compound  space group  system  functional  result  experimental value
elpasolite caesium silver bismuth chloride  -  -  rVV10  incompressibility 30 GPa  -
tetragonal sodium tetrathiophosphate  -  -  HSE06  calculated minimum direct energy gap 3.44 eV  band gap 4.05 eV (powder, UV-vis diffuse reflectance)
delta-diyttrium trisulfide  -  -  HSE06  E<sub>form</sub> -2.33 eV/atom  formation enthalpy -1180 kJ/mol (298 K)
eskolaite (chromium sesquioxide)  -  -  BEEF-vdW, with its ensemble's spread  E<sub>form</sub> -2.03 eV/atom  formation enthalpy -1139.7 kJ/mol (298 K)
zircon-type lutetium(III) phosphate  -  -  r2SCAN+rVV10  E<sub>form</sub> -3.32 eV/atom  formation enthalpy -1956 kJ/mol (powder, 298.15 K, oxide-melt solution calorimetry)
A-type Pr2O3  P-3m1  -  r2SCAN  E<sub>form</sub> -3.55 eV/atom  formation enthalpy -1810 kJ/mol (powder, 298.15 K, assessed solution calorimetry)
BaSi2O5  Pnma  -  LDA  lattice constant a 13.305 Å; unit-cell edge length b 7.592 Å; c-axis length 4.553 Å  a = 13.538, b = 7.696, c = 4.636 Å (powder XRD, on the paper's own axes)
pyrite-type NiS2  Pa-3  -  optB88-vdW  c<sub>33</sub> 152 GPa; c<sub>44</sub> 54.8 GPa; c<sub>66</sub> 54.8 GPa  -
Ni2P  P-62m  -  LAK  net magnetization 0.00 μ_B/atom  -
Al1 Cl3  No. 12  -  MACE-MPA-0 (a learned potential that was trained on PBE), at its own relaxed structure and not DFT's  mean atomic volume 25.6 Å^3/atom  volume 22.09 Å³/atom (diffraction)
Ca4LaO(BO3)3  Cm  -  BLYP  E<sub>form</sub> -3.15 eV/atom  -
AuCu3-type LuPd<sub>3</sub>  -  r2SCAN-optimized structure  RPA  cohesive energy 4.61 eV/atom  -